Simulation summary

PET-OMAD-S (machine-learned potential) gives AlInPSb [Cm] an enthalpy of formation of -0.19 eV per atom.

HISS+SOC gives In3BP4 [Pmm2] a theoretical lowest direct band-gap energy E_dir of 1.446 eV.

HSE06 gives Sc2CuLiTe4 [I-42m] (remark: without LO-TO splitting) an ω_max(Γ) of 289 1/cm.

PBEsol predicts that Ga5InAs3Sb3 [P3m1] (+2.4% biaxial strain in (0001), no Poisson relaxation) (remark: doubtful: two programs disagree under PBEsol) has a strain energy per atom of 12.53 meV atom⁻¹.

PET-OMAD-S (machine-learned potential) predicts that β-strontium dibromide [Fm-3m] has a G_VRH of 10.82 GPa, a Hill-averaged Young's modulus of 29.01 GPa, a c11 of 44.09 GPa, a c12 of 31.94 GPa, a c13 of 14.86 GPa and a c33 of 61.24 GPa.

PET-OMat-S (machine-learned potential) gives PdSr2Se [R-3m] a bulk elastic modulus of 35 GPa.

BEEF-vdW predicts that CoTaGe [P4/nmm] has an enthalpy of formation of -0.32 eV per atom.

r²SCAN predicts that Ba2BO3Cl [P-3m1] has a harmonic mean of the directional hole effective masses of 1.741 m_e and a highest Γ-point phonon frequency of the simulation cell of 1217 1/cm.

When Li2O (Fm-3m) is measured, the volume is 8.23 Å³/atom (diffraction). OFR2 predicts that dilithium oxide [P42/mnm] has a volume of 9.4 Å³ per atom.

WC predicts that AgBaO2 [P4/mmm] has an enthalpy of formation of -1.62 eV per atom.

SOGGA gives BaO4Br2 [Ccce] (remark: doubtful: it includes the strain energy of another functional's geometry) an enthalpy of formation of -0.91 eV per atom.

Measurements on unstrained W2BiCuO8 (P1) find a smallest direct gap of 1.91 eV (powder, UV-visible absorption). PBEsol gives W2BiCuO8 [P1] (+1% biaxial strain in (001), no Poisson relaxation) a theoretical lowest direct band-gap energy E_dir of 1.340 eV.

LDA predicts that AlGaSSe2 [Cc] has a volume of 22.7 Å³ per atom.

SCAN+rVV10 gives BiAuS2 [R-3m] a volume of 28.0 Å³ per atom.

r²SCAN+D3(BJ) gives AgSrO2 [C2/m] a volume of 15.2 Å³ per atom.

DD-r²SCANH gives TiBaN2 [P4/nmm] (at the lattice parameters of BaHfN2) a theoretical energy band gap of 1.85 eV.

LDA (VWN) gives Au5YAs [P4/mmm] a theoretical energy band gap of 0.00 eV.

MACE-MPA-0 (machine-learned potential) predicts that Pb2TlKBr6 [R3] (at the lattice parameters of KTlSn2Br6) has a wavenumber of the lowest-lying optical phonon at the Brillouin zone centre (negative if imaginary) of 32.00 1/cm.

rVV10 gives Sn3GeS2Se6 [P3m1] (-2.4% strain applied along the [1-100] axis) a strain energy per atom of 3.722 meV atom⁻¹ and a σ (uniaxial, tension positive) of -1.745 GPa.

rev-vdW-DF2 gives orthorhombic NiGe [Pnma] (+3% uniaxial strain along [010]) a theoretical energy band gap of 0.00 eV.

r²SCAN gives Cs3SbTe3 [R3m] a volume of 48.6 Å³ per atom.

HSEsol gives WNb3Ta2C6 [P3m1] an electronic density of states near the Fermi level (within about 0.4 eV) of 0.305 states/eV per atom.

HISS predicts that PtRuO4 [Cmmm] (under biaxial strain of +2.4% in the (001) plane) has a strain energy per atom of 17.98 meV atom⁻¹ and an average in-plane stress (σxx + σyy)/2 (tensile > 0) of 11.27 GPa.

PET-OMat-S (machine-learned potential) predicts that TiNbCN [Pmma] has a wavenumber of the lowest-lying optical phonon at the Brillouin zone centre (negative if imaginary) of 169.9 1/cm.